Q: What does r²SCAN linear response, Monte Carlo give for La3Mn2N5 in #71?
A: The Néel point calculated by the linear-response method is 408 K.

Task: estimate the DFT (PBE) result for Rb2CrF6 in #225.
Answer: cell volume per atom 18.6 A^3/atom
In experiments on Rb2CrF6 (Fm-3m), the volume is 17.20 Å³/atom (diffraction).